Within HSE12, Zn₂CuTa (P4mm, #99) is found to have a mean atomic volume of 14.6 A^3/atom.
Within PET-OMAD-S (machine-learned potential), Hf₂CsN₃ (P-3m1, #164) is found to have a mean atomic volume of 14.8 A^3/atom.
Ga2O3 (Pbcn) (+1% biaxial strain in the (010) plane) was studied in MACE-MPA-0 (machine-learned potential), where its mean atomic volume equals 9.8 A^3/atom. In experiments on unstrained Ga2O3 (C2/m), the volume is 10.44 Å³/atom (273 K, diffraction).
zinc-blende ZnSe (F-43m) was studied in r²SCAN, where its mean atomic volume equals 22.7 A^3/atom. As measured, it has a volume of 22.55 Å³/atom (diffraction).
Zn₂Li₂CaBa (P-3m1, #164) was studied in r2SCAN+SOC, where its mean atomic volume equals 27.5 A^3/atom.
GaIn₃PAs₃ (P3m1, #156) was studied in GGA-PBEsol, where its mean atomic volume equals 26.1 A^3/atom.
AuCu (R-3m) was studied in r²SCAN, where its mean atomic volume equals 14.8 A^3/atom. As measured, AuCu (P4/mmm) has a volume of 14.39 Å³/atom (diffraction).
YAu2Al3 (P6/mmm) was studied in r²SCAN, where its mean atomic volume equals 18.6 A^3/atom.
ZnCd2HgSe4 (Cm) was studied in HSE, where its mean atomic volume equals 27.6 A^3/atom.
Within DFT-LDA, Ag₂B₂S₃Se (C2, #5) is found to have a mean atomic volume of 16.0 A^3/atom.
Within HSE, TiSnO4 (I-4m2) is found to have a mean atomic volume of 12.5 A^3/atom.
Rh₂RuZrB (P4/mmm, #123) was studied in r²SCAN, where its mean atomic volume equals 13.8 A^3/atom.
Within PET-MAD-S 1.6 (machine-learned potential), ZnCdSSe (Cm) is found to have a mean atomic volume of 24.0 A^3/atom.
PtRuP (F-43m, #216) was studied in BLYP, where its mean atomic volume equals 15.7 A^3/atom.
Within GGA-PBEsol, WNb₂TiN₄ (P3m1, #156) is found to have a mean atomic volume of 10.2 A^3/atom.
Within DFT-LDA, L12 GaFe₃ is found to have a mean atomic volume of 11.3 A^3/atom. In experiments on it, the volume is 12.45 Å³/atom (diffraction).
Al₄IrRh₃ (P4/mmm, #123) was studied in WC, where its mean atomic volume equals 13.3 A^3/atom.
Cd₃Hg₂S₄Se (R3m, #160) was studied in vdW-DF2, where its mean atomic volume equals 29.5 A^3/atom.
tetragonal MoBaO₄ was studied in GGA-PBEsol, where its mean atomic volume equals 16.3 A^3/atom. In experiments on it, the volume is 16.67 Å³/atom (298 K, diffraction).
Within HSE, SnMgNa₂Se₄ (I-4, #82) (at a pressure of 1 GPa) is found to have a mean atomic volume of 28.5 A^3/atom.
Within r²SCAN, AlCuHf (P-6m2, #187) is found to have a mean atomic volume of 16.3 A^3/atom.
Within PET-OMAD-S (machine-learned potential), NiSrF₆ (R-3m, #166) (at a pressure of 8 GPa) is found to have a mean atomic volume of 10.9 A^3/atom. In the lab, NiSrF6 (R-3m) at ambient pressure shows a volume of 12.02 Å³/atom (diffraction).
Within OFR2, L12 Pd₃Fe (under biaxial strain of +1.5% in the (110) plane) is found to have a mean atomic volume of 14.3 A^3/atom.
Within r2SCAN+rVV10, Cu₂InSb (R-3m, #166) is found to have a mean atomic volume of 19.0 A^3/atom.